First-principles data

| Formula | Symmetry | Case | Theory | Remark | K0 [GPa] | experiment |
|---|---|---|---|---|---|---|
| CaTiSiO5 | C2/c | - | revPBE | - | 114 | bulk modulus = 131.4 GPa (titanite structure, A2/a, isothermal, high-pressure phase, fit to data above 3.6 GPa, K' fixed at 4, high-pressure X-ray diffraction) |
| orthorhombic calcium zirconium oxide | - | - | PBE | - | 150 | bulk modulus = 154 GPa (GdFeO3-type perovskite, isothermal, from high-pressure compression) |
| zirconium tin carbide MAX phase | - | - | BEEF-vdW | - | 129 | - |
| layered LCO | #166 | - | vdW-DF3-opt2 | - | 155 | bulk modulus = 149 GPa (powder, high-pressure X-ray diffraction) |
| rock-salt CaO | Fm-3m | on the r2SCAN structure | RPA | - | 117 | bulk modulus = 105.9 GPa (rocksalt) |
| delta-molybdenum mononitride | #186 | - | rev-vdW-DF2 | - | 349 | bulk modulus = 345 GPa (powder, synchrotron X-ray diffraction in a diamond anvil cell) |
| magnesite (magnesium carbonate) | - | - | vdW-DF2 | - | 105 | bulk modulus = 114 GPa (Voigt-Reuss-Hill average of ultrasonic constants) |
| hexagonal close-packed zinc | - | - | vdW-DF2, Reuss's bound, as under hydrostatic pressure | it relaxed far from the starting structure | 19 | bulk modulus = 72 GPa (293 K) |
| reedmergnerite (NaSi3BO8) | - | - | BLYP | - | 67 | bulk modulus = 69.8 GPa (triclinic feldspar, B ordered in T1o, single crystal, 300 K, high-pressure single-crystal X-ray diffraction) |
| paraelectric antimony sulfide iodide | - | - | AM05 | - | 6 | - |
| bertrandite Be4Si2O7(OH)2 | - | - | SCAN | - | 66 | bulk modulus = 72 GPa (bertrandite, high-pressure X-ray diffraction) |
| hexagonal osmium (Os) | #194 | - | PET-OMAD, Reuss's bound at 300 K, on a structure that the potential relaxed and DFT didn't | - | 365 | bulk modulus = 411 GPa (hcp) |
| B2 TmZn | - | - | r²SCAN+rVV10 | - | 75 | bulk modulus = 70.7 GPa (300 K) |
| Nb2AlC MAX phase | #194 | - | revPBE | - | 169 | bulk modulus = 165 GPa (polycrystal, ultrasonic speeds of sound) |
| B20 cobalt monosilicide | #198 | - | optB86b-vdW | - | 225 | bulk modulus = 207 GPa |
| BiMn2O5 | Pbam | - | HSE06, Reuss's bound, as under hydrostatic pressure | - | 130 | bulk modulus = 138 GPa (synchrotron powder XRD in diamond anvil cell) |
| hexagonal copper(I) hydride (CuH) | #186 | - | r²SCAN+D3 | - | 127 | bulk modulus = 72 GPa (wurtzite, powder, equation of state from earlier experiment) |
| FeOCl | Pmmn | - | HSE06+D3 | - | 42 | bulk modulus = 45 GPa (FeOCl type, 6 K, XRD equation of state) |
| KNbO3 | Pm-3m | - | PBE0 | - | 203 | KNbO3 (Amm2): bulk modulus = 142 GPa (high-pressure X-ray diffraction) |
| KPb2Cl5 | P21/c | - | BEEF-vdW | - | 13 | - |
| rhombohedral BFO | #161 | - | r²SCAN+D3, Reuss's bound, as under hydrostatic pressure | - | 113 | bulk modulus = 100 GPa (powder, synchrotron XRD in a diamond anvil cell at room temperature) |
| cubic CsPbCl3 | Pm-3m | - | AM05 | - | 22 | bulk modulus = 20.5 GPa (cubic perovskite, 323 K, adiabatic, from single-crystal constants, pulse ultrasonic elastic constants) |
| rock-salt niobium monocarbide | - | - | BEEF-vdW | - | 298 | bulk modulus = 300 GPa (room-temperature experiment of Brown et al. 1966) |
| filled skutterudite LaRu4Sb12 | - | - | rVV10 | - | 87 | bulk modulus = 98 GPa (filled skutterudite) |
| tetragonal thallium indium diselenide | - | - | r²SCANh | - | 28 | - |
| zinc-blende GaP | F-43m | - | RPBE | - | 71 | bulk modulus = 88.7 GPa (zincblende) |
| rhombohedral chromium(III) oxide (Cr2O3) | #167 | - | r²SCAN+U | - | 233 | bulk modulus = 231 GPa (eskolaite, isothermal, high-pressure XRD) |
| Be2SiO4 | R-3 | - | MS2 | - | 190 | bulk modulus = 201 GPa (high-pressure X-ray diffraction) |
| bcc tantalum metal | - | - | rev-vdW-DF2 | - | 203 | bulk modulus = 200 GPa (bcc) |
| chalcopyrite zinc tin phosphide | #122 | - | PET-MAD, Reuss's bound at 300 K, on a structure that the potential relaxed and DFT didn't | - | 64 | bulk modulus = 69.4 GPa (chalcopyrite, 298 K) |
| hcp Hf | P63/mmc | - | SCAN | - | 113 | bulk modulus = 110.4 GPa (295 K, ultrasonic interferometry) |
| zircon gadolinium vanadate | - | - | revPBE, Reuss's bound, as under hydrostatic pressure | - | 106 | bulk modulus = 114.6 GPa (powder, ultrasonic measurements) |